| crystal | space group | case | method | remark | result | experimental value |
|---|---|---|---|---|---|---|
| ZnCd$_{2}$Te$_{3}$ | Imm2, no. 44 | -1% (010) biaxial strain | DFT (PBEsol) | - | lowest optical phonon at the zone centre (negative if imaginary) 31.90 cm⁻¹ | - |
| Cs3Sb | Fm-3m | at 2 GPa | PET-OMat-S+D3(BJ) (machine-learned potential) | - | lowest optical phonon at the zone centre (negative if imaginary) 53.82 cm⁻¹ | - |
| ordered PbS$_{0.5}$Se$_{0.5}$ | R$\bar{3}$m, no. 166 | - | PET-MAD-S 1.6 (machine-learned potential) | - | lowest optical phonon at the zone centre (negative if imaginary) 45.81 cm⁻¹ | - |
| HfTe$_{2}$ (hafnium ditelluride) | P$\bar{3}$m1, no. 164 | under uniaxial strain of -3% in the [1$\bar{1}$00] direction | optB88-vdW | - | lowest optical phonon at the zone centre (negative if imaginary) 77.03 cm⁻¹ | - |
| AgCuCl2 | P3m1 | +1.2% biaxial strain in the (0001) plane | DFT (PBE) | - | lowest optical phonon at the zone centre (negative if imaginary) 23.81 cm⁻¹ | - |
| Al$_{3}$Ag | P4/mmm, no. 123 | -3% (001) biaxial strain | r2SCAN meta-GGA | - | lowest optical phonon at the zone centre (negative if imaginary) 80.06 cm⁻¹ | - |
| galena (lead sulphide) | - | +0.75% (001) biaxial strain | optB86b-vdW | - | lowest optical phonon at the zone centre (negative if imaginary) 56.53 cm⁻¹ | - |
| PbGe$_{9}$ | R3m, no. 160 | - | SevenNet-0 (machine-learned potential) | - | lowest optical phonon at the zone centre (negative if imaginary) 20.32 cm⁻¹ | - |
| AgAlTe$_{2}$ (silver aluminium telluride) | R$\bar{3}$m, no. 166 | in the unit cell of AuAlTe$_{2}$ | DFT (PBE) | - | lowest optical phonon at the zone centre (negative if imaginary) 58.93 cm⁻¹ | - |
| HfO2 | P42/nmc | -3% biaxial strain in the (001) plane | DFT (PBE) | doubtful | lowest optical phonon at the zone centre (negative if imaginary) 104.3 cm⁻¹ | - |
| MgZnSe2 | P3m1 | +1% uniaxial strain along [1-100] | PBEsol+U | - | lowest optical phonon at the zone centre (negative if imaginary) 50.79 cm⁻¹; mean electronic relative permittivity 5.908; long-wavelength refractive index (mean over directions) 2.431 | - |
| Sn$_{2}$CGe | R3m, no. 160 | - | SevenNet-0 (machine-learned potential) | doubtful: it relaxed to a cell whose proportions differ from the given one's by over 8% | lowest optical phonon at the zone centre (negative if imaginary) 55.03 cm⁻¹ | - |
| ordered Sn$_{0.5}$Ge$_{0.5}$Se | - | two-dimensional structure, uniaxial strain ε$_{xx}$ = +2%, x ∥ shortest lattice vector | DFT-LDA | - | lowest optical phonon at the zone centre (negative if imaginary) 49.45 cm⁻¹ | - |
| GaBN2 | R3m | at 20 GPa | DFT (PBEsol) | - | lowest optical phonon at the zone centre (negative if imaginary) 257.7 cm⁻¹ | - |
| half-Heusler zirconium nickel tin | F$\bar{4}$3m, no. 216 | +2% (001) biaxial strain | DFT (PBEsol) | - | lowest optical phonon at the zone centre (negative if imaginary) 181.3 cm⁻¹ | - |
| parascandolaite (potassium magnesium trifluoride) | - | - | RPBE | - | lowest optical phonon at the zone centre (negative if imaginary) 130.9 cm⁻¹ | - |
| NiHfGe | F$\bar{4}$3m, no. 216 | -2% (001) biaxial strain | DFT (PBEsol) | - | lowest optical phonon at the zone centre (negative if imaginary) 190.7 cm⁻¹ | - |
| MnMgTe$_{2}$ | P3m1, no. 156 | in the unit cell of MgZnTe$_{2}$ | DFT (PBEsol) | - | lowest optical phonon at the zone centre (negative if imaginary) 27.86 cm⁻¹ | - |
| trigonal selenium | P3$_{2}$21, no. 154 | +1.6% equibiaxial strain in (0001), other strain components zero | optB88-vdW | - | lowest optical phonon at the zone centre (negative if imaginary) 109.3 cm⁻¹ | - |
| As$_{2}$Te$_{3}$ (arsenic(III) telluride) | - | two-dimensional structure, +1.6% in-plane biaxial strain | DFT (PBEsol) | - | lowest optical phonon at the zone centre (negative if imaginary) 36.86 cm⁻¹ | - |
| PbSnO2 | P4mm | - | SevenNet-l3i5+D3(BJ) (machine-learned potential) | - | lowest optical phonon at the zone centre (negative if imaginary) 95.31 cm⁻¹ | - |
| ordered ZnS$_{0.5}$Se$_{0.5}$ | P3m1, no. 156 | +1% (0001) biaxial strain | SevenNet-0 (machine-learned potential) | - | lowest optical phonon at the zone centre (negative if imaginary) 67.85 cm⁻¹ | - |
| SnCsI$_{2}$Br perovskite | P4/mmm, no. 123 | - | PET-MAD-S 1.6 (machine-learned potential) | - | lowest optical phonon at the zone centre (negative if imaginary) 10.88 cm⁻¹ | - |
| LiH | Fm-3m | +1.6% uniaxial strain along [111] | DFT (PBEsol) | - | lowest optical phonon at the zone centre (negative if imaginary) 612.8 cm⁻¹; mean electronic relative permittivity 4.686; long-wavelength refractive index (mean over directions) 2.165; birefringence (extraordinary less ordinary index) 0.000 | unstrained LiH (Fm-3m): electronic permittivity = 3.6 (low temperature), refractive index = 1.9 (prism indices at 436-589 nm extrapolated to infinite wavelength) |